DFT results

## Mo₃CrN₄ in #187, (0001)-plane biaxial strain: +1.6%
PBEsol results
out-of-plane strain normal to (0001): -0.841 %

## ordered Ta₀.₅Nb₀.₅P in #44
PBEsol results
lowest zone-centre optic mode frequency (negative when imaginary): 163.5 cm^-1

## Sr₂TiSnO₆ in #123
PBE results
remark: doubtful
electron effective mass: 0.68 m_0

## Mn2ZnTe3 in P-3m1, -1.5% uniaxial strain along [0001], other dimensions held
PBE results
near-Fermi-level density of states (DOS, window half-width ≈ 0.2 eV): 0.450 states/eV per atom
spin polarisation of the electronic states near the Fermi level: 8.43 %
highest spin magnetic moment among all atomic sites: 4.141 Bohr magnetons

## A15 Zr₃Sn
PBE results
formation energy from the elements: -0.35 eV per atom

## La₂O₃ (lanthanum sesquioxide) in #164
HSE06@PBE results
computed band gap: 5.69 eV
experimental value: band gap 6.0 eV (indirect, approximate)

## BN (boron nitride) in #42
non-SCC DFTB+LJ (tight binding) results
remark: doubtful: it includes the strain energy of another functional's geometry
energy difference ΔE with respect to the P63/mmc phase: 3.21 meV atom⁻¹

## Ga₃NSb₂ in #71, in the In₃NSb₂ lattice
rev-vdW-DF2 results
mean nearest-neighbour (NN) spacing: 2.491 Å
average nearest-neighbor distance at the 2-coordinate Ga site: 2.326 Å

## Tl₂InScF₆ in #225
PET-OMat-S (machine-learned potential) results
lowest zone-centre optic mode frequency (negative when imaginary): -81.56 cm^-1

## Pb₂ZrTiO₆ (lead zirconate titanate 50/50) in #99
PBEsol results
direction-averaged hole mass mh (harmonic mean): 0.505 m_0

## antiperovskite Ca₃SnO, (001)-plane biaxial strain: +0.75%
optB86b-vdW results
lowest zone-centre optic mode frequency (negative when imaginary): 112.2 cm^-1

## BaIn₄Sn₃ in #123
PBE results
atomic volume: 32.5 Å³ per atom

## hexagonal tungsten mononitride in #187, (0001)-plane biaxial strain: -2.25%
AM05 results
atomic volume: 9.8 Å³ per atom
experimental value: unstrained WN (P-6m2): volume 10.23 Å³/atom (diffraction)

## NbWS₃Te in #25, +0.8% strain applied along the [001] axis
PBE+D3(BJ) results
largest Te–ligand distance in the first coordination shell: 2.763 Å
average transverse strain: -0.221 %

## In₂Ga₃AlN₆ in #8, (100)-plane biaxial strain: -1.5%
BLYP results
remark: doubtful
direction-averaged hole mass mh (harmonic mean): 0.410 m_0

## In2AlP2As in P3m1
MACE-MPA-0+D3(BJ) (machine-learned potential) results
atomic volume: 24.6 Å³ per atom

## HfTa₂C₃ in #164
WC results
atomic volume: 11.4 Å³ per atom

## SnSi₅C₆ in #157
PET-OMat-S (machine-learned potential) results
elastic constant C44: 134.7 GPa
isotropic Poisson ratio (VRH): 0.175
Vickers hardness HV from an empirical formula: 24.00 GPa
isotropic aggregate VP: 9.988 km s⁻¹
isotropic aggregate VS: 6.268 km s⁻¹
θD from elastic constants: 914.8 K

## PbTiO₂Se in #123, in the PbTiO₂S lattice
SCAN results
remark: doubtful
near-Fermi-level density of states (DOS, window half-width ≈ 0.2 eV): 0.053 states/eV per atom

## Ga₄P₂AsSb in #25
SevenNet-0+D3(BJ) (machine-learned potential) results
atomic volume: 22.4 Å³ per atom

## MnRhNiSn in #216
rSCAN results
near-Fermi-level density of states (DOS, window half-width ≈ 0.2 eV): 0.697 states/eV per atom
avg. Fermi velocity vF: 4.335 10⁵ m/s
spin polarisation of the electronic states near the Fermi level: -44.19 %
highest spin magnetic moment among all atomic sites: 3.913 Bohr magnetons

## Sn4SSeTe2 in Pm
GLLB-SC results
computed band gap: 1.14 eV

## InGaAlN₃ in #8, ε_biax = -1.5% in the (001) plane, all other strains zero
PBEsol results
mean nearest-neighbour (NN) spacing: 1.932 Å
shortest bond length from Ga to its first coordination sphere: 1.888 Å
largest Ga–ligand distance in the first coordination shell: 1.971 Å

## ordered InSe₀.₇₅S₀.₂₅ in #164, P3̄m1 ordering, 17% unlike pairs
PBE+D3(BJ) results
electron effective mass: 0.09 m_0

## NiZnSe₂ in #166, (0001)-plane biaxial strain: -0.8%
r2SCAN results
near-Fermi-level density of states (DOS, window half-width ≈ 0.2 eV): 0.635 states/eV per atom
avg. Fermi velocity vF: 4.881 10⁵ m/s
strain energy: 1.032 meV atom⁻¹
direction-averaged in-plane stress σip (positive for tension): -1.291 GPa

## HgSO₄ (mercury(II) sulfate) in #216, P = 8 GPa
PBE results
atomic volume: 22.9 Å³ per atom
experimental value: HgSO4 (Pmn21) at ambient pressure: volume 12.59 Å³/atom (diffraction)

## Ta₂W₂Ge₃Si₅ in #6, +2.4% strain applied along the [001] axis
r2SCAN results
near-Fermi-level density of states (DOS, window half-width ≈ 0.4 eV): 0.248 states/eV per atom
strain energy: 10.20 meV atom⁻¹
uniaxial stress (+ tensile, − compressive): 9.238 GPa

## Ni₆Ga₆Sb in #71
PBE results
atomic volume: 14.0 Å³ per atom

## MgZn2-type YbMg₂
PBEsol results
near-Fermi-level density of states (DOS, window half-width ≈ 0.4 eV): 0.665 states/eV per atom

## Pb₅Si₆ in #15, P = 6 GPa
PBE results
near-Fermi-level density of states (DOS, window half-width ≈ 0.4 eV): 0.426 states/eV per atom

## SnSiO4 in C2
PBE results
a-axis length: 5.319 Å
unit cell dimension b: 9.430 Å
cell length c: 9.000 Å
ρ: 3.102 g/cm3
mean nearest-neighbour (NN) spacing: 1.708 Å
β (conventional cell): 90.87 deg

## NbSeTe, freestanding sheet
PBE results
workfunction: 5.03 eV